| formula | symmetry | functional | cell volume per atom [Å³ per atom] | measured |
|---|---|---|---|---|
| Bi1 Cu1 Se1 Te1 | Pmc21 | PET-OMAD-S (machine-learned potential) | 26.7 | - |
| ordered Ba0.5Sr0.5ZrO3 | Pmn21 | SevenNet-l3i5 (machine-learned potential) | 14.9 | - |
| ordered BaHf0.5Zr0.5O3 | P4/mmm | r2SCAN+D3(BJ)-ATM | 14.6 | - |
| Al1 Ni1 Y1 | P-62m | PET-OMat-S (machine-learned potential) | 18.2 | - |
| NiSnO2Cl2 | Pmm2 | rev-vdW-DF2 | 17.2 | - |
| LaNiSi2 | Cmcm | GGA-PBE | 18.1 | - |
| As1 Bi1 Ga1 In1 | R3m | GGA-PBEsol | 29.9 | - |
| W | - | GGA-PBE | 16.1 | volume 15.85 Å³/atom (298 K, diffraction) |
| anatase-type SnO2 | - | r²SCAN | 13.6 | SnO2 (P42/mnm): volume 11.97 Å³/atom (diffraction) |
| AsP3Nb4O16 | P1 | SevenNet-0 (machine-learned potential) | 13.9 | - |
| Hf1 Mo1 N2 O2 | C2/m | r²SCAN | 13.8 | - |
| ordered Sn0.5Ge0.5N | Ima2 | PET-OMat-S (machine-learned potential) | 14.4 | - |
| Fe3CoNi4 | Pm | EAM (force field) | 11.2 | - |
| Sn | Fm-3m | CHGNet 0.3.0 (machine-learned potential) | 28.1 | Sn (I41/amd): volume 27.06 Å³/atom (298 K, diffraction) |
| ordered Li2MgSi0.5Ge0.5O4 | Pm | vdW-DF | 11.3 | - |
| Mg1 Sc1 Si8 Zr6 | C2 | GGA-PBE | 17.8 | - |
| Ge1 N4 Si2 | P21/m | GFN1-xTB (tight binding) | 11.8 | - |
| Bi1 O3 Ru1 | R3c | GGA-PBE | 12.3 | - |
| Al1 As4 B1 In2 | Pmm2 | DFT-LDA | 22.0 | - |
| Co1 Ni1 Si4 | I41/amd | MACE-MPA-0 (machine-learned potential) | 13.1 | - |
| ordered Hf0.5Ti0.5Si0.5Ge0.5 | Pmmm | GGA-PBE | 17.0 | - |
| ordered SnS1.25Te0.75 | Pm | PBE+D3(BJ) | 25.7 | - |
| ordered Na2Ba0.5Sr0.5CdSb2 | Pm | GGA-PBEsol | 29.6 | - |
| Al6 As1 P2 Sb3 | P31m | r²SCAN | 25.2 | - |
| K1 Li4 Nb1 O5 | P-1 | GGA-PBEsol | 10.8 | - |
| ordered Ge0.25Sn0.25Si0.5O2 | P2/m | SevenNet-l3i5+D3(BJ) (machine-learned potential) | 9.3 | - |
| rock-salt BaSe | Fm-3m | r2SCAN+D3(BJ) | 36.3 | volume 35.94 Å³/atom (diffraction) |
| Cs3RbBr2I2 | I4mm | PET-OMat-S (machine-learned potential) | 45.4 | - |
| Si3Ge5 | P-43m | PET-OMat-S (machine-learned potential) | 22.4 | - |
| Al1 In2 N6 Sc3 | Pmm2 | SevenNet-l3i5 (machine-learned potential) | 11.6 | - |
| InGaSb2 | P3m1 | PET-OMat-S (machine-learned potential) | 33.4 | - |
| ordered Na0.5Li0.5Ta0.5Nb0.5O3 | R3 | r²SCAN | 11.3 | - |